r2SCAN run on SnSi4Ge5 (I-4m2) finished: calculated minimum direct band gap = 0.445 eV
PBE+D3 run on ordered In0.5Ga0.5N (P3m1) finished: calculated minimum direct band gap = 0.211 eV [measured: In0.5Ga0.5N (alloy, wurtzite, P63mc): band gap = 1.75 eV (film, 295 K, optical absorption)]
revPBE run on AlGaIn2N4 (I-4), applied [100]–[001] shear of +4.5% finished: calculated minimum direct band gap = 0.899 eV
LDA run on In5Y3N8 (Cmm2) finished: calculated minimum direct band gap = 1.186 eV